DFT results

HfNb₃O₈ in Immm, biaxially strained by -2.4% in the (001) plane; DFT-r2SCAN; lattice parameter a 5.910 Å; unit-cell edge length b 6.651 Å; c lattice constant 7.033 Å; calculated density 7.030 g/cm³; mean nearest-neighbor separation 1.990 Å; minimum first-shell distance around Nb 1.961 Å
Co₆Pd in C2/m, biaxially strained by -2% in the (100) plane; DFT-PBEsol; lattice parameter a 8.064 Å; unit-cell edge length b 3.465 Å; c lattice constant 5.480 Å; calculated density 10.05 g/cm³; mean nearest-neighbor separation 2.396 Å; minimum first-shell distance around Pd 2.508 Å
protoenstatite (magnesium metasilicate), biaxially strained by -2.4% in the (001) plane; DFT (LDA); lattice parameter a 8.988 Å; unit-cell edge length b 8.413 Å; c lattice constant 5.363 Å; calculated density 3.288 g/cm³; mean nearest-neighbor separation 1.680 Å; minimum first-shell distance around Si 1.585 Å; vs measured: MgSiO3 (Pbcn): a = 9.349, b = 8.929, c = 5.361 Å (diffraction, on the paper's own axes); unstrained MgSiO3 (protoenstatite, Pbcn): density = 3.101 g/cm³ (298 K, X-ray diffraction)
Zr2PtNi in Amm2, +1.5% biaxial strain in the (001) plane; DFT-PBEsol; lattice parameter a 4.198 Å; unit-cell edge length b 3.421 Å; c lattice constant 9.929 Å; calculated density 10.16 g/cm³; mean nearest-neighbor separation 2.693 Å; minimum first-shell distance around Ni 2.655 Å
Li3Ni4NbO8 in C2/m; PBE+U; lattice parameter a 10.27 Å; unit-cell edge length b 6.040 Å; c lattice constant 6.035 Å; conventional unit-cell parameter β 125.8 deg
GeSi₆C in Pm; DFT-PBEsol; lattice parameter a 6.054 Å; unit-cell edge length b 3.625 Å; c lattice constant 6.383 Å; calculated density 3.001 g/cm³; mean nearest-neighbor separation 2.145 Å; conventional unit-cell parameter β 90.52 deg
MnFe₃Co₄ in Cm; DFT-PBEsol; lattice parameter a 4.848 Å; unit-cell edge length b 7.893 Å; c lattice constant 4.842 Å; calculated density 8.697 g/cm³; mean nearest-neighbor separation 2.403 Å; conventional unit-cell parameter β 109.2 deg
Cr₂VAs₂I₂ in C2/m; DFT-PBEsol; lattice parameter a 13.46 Å; unit-cell edge length b 3.801 Å; c lattice constant 6.778 Å; calculated density 5.919 g/cm³; mean nearest-neighbor separation 2.546 Å; conventional unit-cell parameter β 115.4 deg
Cu₄CdZnSn₂S₈ in P-42m; DFT-PBEsol; lattice parameter a 5.452 Å; c lattice constant 10.82 Å; calculated density 4.780 g/cm³; mean nearest-neighbor separation 2.318 Å; minimum first-shell distance around Sn 2.446 Å; longest Sn bond length in the first coordination shell 2.446 Å
RuNiAl2 in P4/mmm, +0.8% uniaxial strain along [001]; DFT-PBE; lattice parameter a 2.997 Å; c lattice constant 5.766 Å; calculated density 6.854 g/cm³; mean nearest-neighbor separation 2.563 Å; minimum first-shell distance around Ru 2.563 Å; longest Ru bond length in the first coordination shell 2.997 Å
HfMoS3Te in P3m1; rev-vdW-DF2; lattice parameter a 3.437 Å; c lattice constant 12.53 Å; calculated density 6.452 g/cm³; mean nearest-neighbor separation 2.540 Å; minimum first-shell distance around Hf 2.532 Å; longest Hf bond length in the first coordination shell 2.550 Å
LaZn in Pm-3m; DFT-PBEsol; lattice parameter a 3.688 Å; calculated density 6.761 g/cm³; mean nearest-neighbor separation 3.194 Å; vs measured: a = 3.76 Å (diffraction)
Ga₃AsSb₂ in I-4m2, under uniaxial strain of -1.2% in the [001] direction; DFT-PBEsol; lattice parameter a 4.244 Å; c lattice constant 17.62 Å; calculated density 5.521 g/cm³; mean nearest-neighbor separation 2.562 Å; minimum first-shell distance around Ga 2.506 Å; longest Ga bond length in the first coordination shell 2.620 Å
cadmium germanium diphosphide in R3m, at 12 GPa; DFT-PBEsol; lattice parameter a 3.807 Å; c lattice constant 19.02 Å; calculated density 5.154 g/cm³; mean nearest-neighbor separation 2.277 Å; avg. 1NN shell distance (P site) 2.340 Å; vs measured: CdGeP2 (chalcopyrite, I-42d) at ambient pressure: density = 4.48 g/cm³
GaAl2As3 in Cmcm; DFT-PBE; lattice parameter a 4.310 Å; unit-cell edge length b 22.25 Å; c lattice constant 5.747 Å; calculated density 4.199 g/cm³; mean nearest-neighbor separation 2.477 Å; minimum first-shell distance around Ga 2.490 Å
CrGa₄ in C2/m, biaxially strained by -1% in the (001) plane; DFT-PBE; lattice parameter a 8.978 Å; unit-cell edge length b 3.778 Å; c lattice constant 6.197 Å; calculated density 6.899 g/cm³; mean nearest-neighbor separation 2.694 Å; minimum first-shell distance around Cr 2.755 Å
BaSrGa₄Te₈ in C2; DFT-PBEsol; lattice parameter a 10.62 Å; unit-cell edge length b 8.285 Å; c lattice constant 10.62 Å; calculated density 5.552 g/cm³; mean nearest-neighbor separation 2.759 Å; conventional unit-cell parameter β 102.7 deg
K₃Li₃PAs in R3m, biaxially strained by +0.8% in the (0001) plane; DFT-PBEsol; lattice parameter a 5.903 Å; c lattice constant 21.58 Å; calculated density 1.866 g/cm³; mean nearest-neighbor separation 2.773 Å; minimum first-shell distance around K 3.216 Å; longest K bond length in the first coordination shell 4.007 Å
GeSb₂SeTe₃, 2D sheet; rVV10; lattice parameter a 4.241 Å; mean nearest-neighbor separation 2.964 Å; thickness between the outermost atoms 11.25 Å
AlCu in R-3m, biaxially strained by -2% in the (0001) plane; DFT-PBEsol; lattice parameter a 2.693 Å; c lattice constant 12.33 Å; calculated density 5.822 g/cm³; mean nearest-neighbor separation 2.577 Å; minimum first-shell distance around Al 2.577 Å; longest Al bond length in the first coordination shell 2.693 Å; vs measured: unstrained AlCu (body-centered orthorhombic): density = 5.13 g/cm³
B₂NAs in P3m1; DFT-PBE; lattice parameter a 3.016 Å; c lattice constant 5.034 Å; calculated density 4.630 g/cm³; mean nearest-neighbor separation 1.733 Å
Be₃CS in P3m1; PBE+D3(BJ); lattice parameter a 3.123 Å; c lattice constant 6.008 Å; calculated density 2.328 g/cm³; mean nearest-neighbor separation 1.902 Å; minimum first-shell distance around Be 1.858 Å; longest Be bond length in the first coordination shell 2.393 Å
GaAlN₂ in P3m1, biaxially strained by -0.5% in the (0001) plane; DFT-PBE; lattice parameter a 3.157 Å; c lattice constant 5.159 Å; calculated density 4.650 g/cm³; mean nearest-neighbor separation 1.919 Å; minimum first-shell distance around Ga 1.947 Å; longest Ga bond length in the first coordination shell 1.983 Å
NaW₂O₆ in Fm-3m; DFT-PBEsol; lattice parameter a 7.685 Å; calculated density 7.122 g/cm³; mean nearest-neighbor separation 2.010 Å